First-principles data

compound & space group & system & observed & theory & result \\
\hline
CuZn₂GaS₄ & I4̄2m & temperature: 300 & - & Boltzmann equation in PET-MAD, on a structure that the potential relaxed and DFT didn't & coherence fraction κC/κL at 300 K (MLIP, BTE) 1.45 %; Γ_4ph/Γ_total of heat-carrying modes (300 K, BTE, ML potential) 17.2 %; phonon mean-free-path at a normalised accumulated thermal conductivity of 0.5 at 300 K (Peierls–Boltzmann equation, ML interatomic potential) 236.4 nm; BTE-calculated a-axis lattice thermal conductivity κL at T = 300 K using a machine learning potential (MLP) 12.16 W/mK; lattice thermal conductivity along the b axis at 300 K from the Boltzmann transport equation with a machine-learning potential 12.16 W/mK; MLIP-based BTE lattice thermal conductivity along c at 300 K 11.82 W/mK \\
RbAs & P2₁2₁2₁ & - & - & r²SCAN+rVV10 & κL along a at 300 K (BTE, r2SCAN) 0.83 W/mK; b-axis κl at T = 300 K obtained by solving the BTE with the r²SCAN functional 0.42 W/mK; lattice thermal conductivity along [001] at 300 K obtained by solving the BTE with r2SCAN force constants 0.46 W/mK; phonon mean free path at 50% cumulative lattice thermal conductivity at 300 K (BTE, r2SCAN) 7.1 nm; r2SCAN-BTE orientationally averaged lattice thermal conductivity at 300 K in the isotopically pure limit 0.57 W/mK; four-phonon contribution to the total scattering rate of heat-carrying phonons at 300 K (BTE, r2SCAN) 10.4 % \\
Zn₂GeS₄ & I4̄2m & - & - & r2SCAN & κL along a at 300 K (BTE, r2SCAN) 10.40 W/mK; b-axis κl at T = 300 K obtained by solving the BTE with the r²SCAN functional 10.40 W/mK; lattice thermal conductivity along [001] at 300 K obtained by solving the BTE with r2SCAN force constants 16.87 W/mK; phonon mean free path at 50% cumulative lattice thermal conductivity at 300 K (BTE, r2SCAN) 155.4 nm; r2SCAN-BTE orientationally averaged lattice thermal conductivity at 300 K in the isotopically pure limit 13.14 W/mK; four-phonon contribution to the total scattering rate of heat-carrying phonons at 300 K (BTE, r2SCAN) 9.6 % \\
vanadium fluorophosphate & C2/c & - & - & Boltzmann equation in r²SCAN+U & relative contribution of phonon coherences to the lattice thermal conductivity at 300 K (BTE, r2SCAN+U) 5.00 %; mean relative phonon linewidth at 300 K (r2SCAN+U) 1.5 % \\
monoclinic sodium nickel dioxide & - & - & - & r2SCAN & shear modulus G 81 GPa; Young's modulus (Y) 202 GPa \\
defect chalcopyrite HgIn2Te4 & I-4 & - & band gap = 0.86 eV (defect chalcopyrite (uncertain), 298 K), band gap = 0.86 eV & HSE06 & theoretical minimum direct band gap 1.30 eV; theoretical SOC-corrected band gap 0.99 eV \\
BaMg₂(AsO₄)₂ & R3̄ & - & - & DD-r²SCANH with spin-orbit coupling & theoretical band gap Eg 7.70 eV \\
HgCdPCl & Pna21 & - & - & HSE06 with spin-orbit coupling & theoretical band gap Eg 2.92 eV \\
MgHg₄Se₅(210) slab & I4̄ & - & - & r²SCAN+rVV10 & surface energy 0.36 J m-2 \\
Ag₂GaAlTe₄ & I4̄ & - & - & strained cells' stresses (r²SCAN+rVV10) & longitudinal elastic modulus (AMSET input) 73 GPa \\
Ca₂SiSe₄ & Pnma & - & - & r2SCAN & volume 28.3 Å3/atom \\
AgIn₃P₂Te₂ & P4̄m2 & - & - & AMSET without the carriers' screening of phonons (r²SCAN's bands fitted to HSE06's, with spin-orbit coupling) & hole mobility at 300 K (AMSET) 282 cm²/Vs; AMSET-calculated p-type power factor maximized over carrier concentration at 300 K 5.1 μW/(cm K²); S (AMSET, p = 10¹⁹ cm⁻³, T = 300 K) 172 μV/K; figure of merit zT at 300 K and optimal hole doping, using an assumed value of κl 0.12; hole drift mobility along the second-best axis at T = 300 K from AMSET 369 cm²/Vs; hole POP scattering rate at 300 K (undoped crystal) 16.7 per ps \\
terbium chromate(V) & I4₁/amd & - & - & derived from displacements and Berry phases for the dielectric response (r²SCAN+U) & lowest IR-active phonon frequency 113 1/cm \\
orthorhombic inverse perovskite Sr₃SiO & - & - & - & r²SCAN+rVV10 & shear modulus G 37 GPa; Young's modulus (Y) 90 GPa \\
β-YDS & C2/m & - & - & HSE06 & theoretical minimum direct band gap 6.59 eV \\
Pd₃AgBi(101̄) slab & P2₁/m & - & - & r²SCAN+rVV10 & surface energy 1.29 J m-2 \\